Simulation summary

## Rb2MgSiS4 (I-42m)
r2SCAN results
volume: 26 Å^3/atom

## MgHg2ZnSe4 (R3m)
r2SCAN+D3(BJ)-ATM results
volume: 27 Å^3/atom

## NaCaScF6 (P3)
vdW-DF2 results
lowest zone-center optical phonon frequency (negative if imaginary): 103.7 cm-1

## orthorhombic PbO
DD-RSH-CAM results
theoretical band gap: 3.4 eV
measured: band gap = 2.7 eV (at an unstated temperature)

## TaRu2Si (P4/mmm)
PBEsol+DMFT results
largest screened d-shell local moment in the paramagnetic phase: 0.000 μ_B
maximum equal-time d-shell moment: 1.452 μ_B
m*/m_band: 1.065

## NaCuSe (Cmcm), under 2 GPa pressure
PBEsol results
volume: 20 Å^3/atom
measured: NaCuSe (P4/nmm) at ambient pressure: volume = 19.11 Å³/atom (diffraction)

## AlGa3Te6 (P1)
B3LYP results
theoretical lowest direct bandgap: 1.674 eV
Voigt–Reuss–Hill shear modulus: 14.95 GPa
E_VRH: 35.93 GPa
isotropic Poisson ratio (VRH): 0.202
speed of sound (longitudinal, polycrystalline): 2.903 km/s
speed of sound (shear waves, polycrystal): 1.774 km/s

## Rb4H4TeSSe2 (Cm)
r2SCAN results
conduction-band effective mass: 0.39 mₑ